[PBEsol] Ta3NbAl4 (Pm): V/N = 16.4 Å3/atom
[PET-OMAD-S (machine-learned potential)] K2PbHfTe4 (P2/m), 2 GPa: V/N = 31.9 Å3/atom
[MACE-MPA-0 (machine-learned potential)] Nb2CuSi2 (Immm): V/N = 14.3 Å3/atom
[PBEsol] Zn5AuCu2 (I4/mmm): V/N = 13.5 Å3/atom
[PBEsol] SnSiS4 (I-4): V/N = 24.6 Å3/atom
[BEEF-vdW] KCu2SbSe4 (I-42m): V/N = 28.0 Å3/atom
[r2SCAN+SOC] Ti2HfNbC4 (P4mm): V/N = 11.0 Å3/atom
[PBEsol] Ti4AlSn (C2/m): V/N = 17.0 Å3/atom
[PET-MAD-S 1.6 (machine-learned potential)] Mg2La2Pd (I4/mmm): V/N = 26.7 Å3/atom
[r2SCAN+D3(BJ)] BaScGeF (P4/nmm), +2% biaxial strain in the (110) plane: V/N = 25.6 Å3/atom
[PBEsol] SrMgNBr (R-3m): V/N = 19.1 Å3/atom
[SG4] CaYAgS3 (C2/m): V/N = 21.1 Å3/atom
[PET-MAD-S 1.6+D3(BJ) (machine-learned potential)] Se2I (C2/m): V/N = 31.6 Å3/atom
[PBEsol] GeSi5 (I-4m2): V/N = 20.4 Å3/atom
[AM05] Mg4ZnO5 (R-3m), 6 GPa: V/N = 9.3 Å3/atom
[rev-vdW-DF2] CsAuZnTeSe (C2/m): V/N = 32.1 Å3/atom
[HISS+SOC] In7N3Sb4 (R3): V/N = 23.9 Å3/atom
[PBEsol] platinum digermanide (Pnnm), (001) biaxial strain, ε = +2%: V/N = 17.8 Å3/atom; vs expt.: unstrained PtGe2 (Pnnm): volume = 17.39 Å³/atom (diffraction)
[PBEsol] Ti8Mo2NiPd (I4/mmm): V/N = 15.3 Å3/atom
[HSE06] Ga2AsBi (I-42d): V/N = 27.1 Å3/atom
[PBEsol] Mg2ScPd3 (P4/mmm): V/N = 16.2 Å3/atom
[MACE-MPA-0+D3(BJ) (machine-learned potential)] NaLa2TaS3O3 (Pc): V/N = 18.9 Å3/atom
[PET-OMAD-S (machine-learned potential)] Ti2V3C4 (C2/m), 4 GPa: V/N = 9.9 Å3/atom
[r2SCAN] Ba3SrO4 (Cmmm): V/N = 20.3 Å3/atom
[PET-MAD-S 1.6 (machine-learned potential)] Si3Ge (C2/m): V/N = 20.8 Å3/atom
[PBEsol+D3(BJ)] NaLiH4O2BrI (Pm): V/N = 14.3 Å3/atom
[PET-MAD-S 1.6 (machine-learned potential)] CdSnSSe (P-6m2): V/N = 23.9 Å3/atom
[SevenNet-0 (machine-learned potential)] Mg2CdTeSe2 (Cc): V/N = 30.0 Å3/atom
[rVV10] Sn2SSeTe2 (P3m1), (0001) biaxial strain, ε = +2% (remark: doubtful: it relaxed to a cell whose proportions differ from the given one's by over 8%): V/N = 28.9 Å3/atom
[HSE06] tetragonal LaVO4 (I41/amd): V/N = 15.1 Å3/atom; vs expt.: LaVO4 (P21/c): volume = 13.91 Å³/atom (diffraction)
[PBEsol] ZnMgPtSb (F-43m): V/N = 17.9 Å3/atom
[OFR2] BaCu2P2 (P4/nmm): V/N = 17.8 Å3/atom